Calculated properties

| formula | space group | system | theory | average volume per atom [Å³ per atom] | lab value |
|---|---|---|---|---|---|
| InGaAsBi | P3m1 | - | WC | 29.8 | - |
| orthorhombic SrCuO$_2$ | - | under biaxial strain of -2% in the (010) plane | r2SCAN meta-GGA | 13.9 | - |
| BaAs2Sb | C2/m | - | MACE-MPA-0 (machine-learned potential) | 31.3 | - |
| Ni$_2$MgSb | Fm$\bar{3}$m | - | DFT (PBEsol) | 14.1 | volume 13.84 Å³/atom (diffraction) |
| MgTiAuZn | F$\bar{4}$3m | - | HSE06 hybrid DFT | 16.6 | - |
| ordered SeIBr$_{0.5}$Cl$_{0.5}$ | P1 | - | r2SCAN+D3(BJ) | 37.0 | - |
| CaAuAgSiGe | C222$_1$ | - | r2SCAN meta-GGA | 19.6 | - |
| Ba$_4$Sr$_2$Te$_5$S | Cm | - | HSE06 hybrid DFT | 39.7 | - |